How well do first-principles methods describe antifluorite K2PtBr6?

Formation energy: calculated: MACE-MPA-0 (machine-learned potential) -1.163 eV/atom; TPSS -1.064 eV/atom; revPBE -1.002 eV/atom; DFT-PBE -1.094 eV/atom; DFT-PBEsol -1.143 eV/atom; PET-OMat-S (machine-learned potential) -1.142 eV/atom | expt.: -1021.3 kJ/mol, or -1.1761 eV/atom (formation enthalpy, 298 K); -1040 kJ/mol, or -1.198 eV/atom (formation enthalpy, single crystal, 298 K)
Density: calculated: DFT-PBE 4.235 g/cm³; DFT (LDA) 5.016 g/cm³ | expt.: 4.66 g/cm³
Lattice constant a: calculated: DFT (LDA) 9.989 Å; DFT-PBE 10.57 Å | expt.: 10.35 Å (K2PtCl6 type); 10.38 Å (K2PtCl6 type (J1_1))
Highest zone-center phonon (calculated without LO-TO splitting): calculated: DFT-PBE 224.7 cm⁻¹; DFT (LDA) 248.3 cm⁻¹ | expt.: 251 cm⁻¹ (cubic, powder, infrared and INS)
Volume: calculated: MACE-MPA-0 (machine-learned potential) 33.56 Å³/atom; revPBE 36.19 Å³/atom; PET-MAD-S 1.6 (machine-learned potential) 31.07 Å³/atom; vdW-DF-cx 29.86 Å³/atom; PET-OMat-S (machine-learned potential) 32.74 Å³/atom; AM05 31.21 Å³/atom; SevenNet-l3i5 (machine-learned potential) 32.54 Å³/atom; DFT (LDA) 27.69 Å³/atom; DFT-PBEsol 29.47 Å³/atom; TPSS 33.25 Å³/atom; DFT-PBE 32.79 Å³/atom | expt.: 30.80 Å³/atom (diffraction)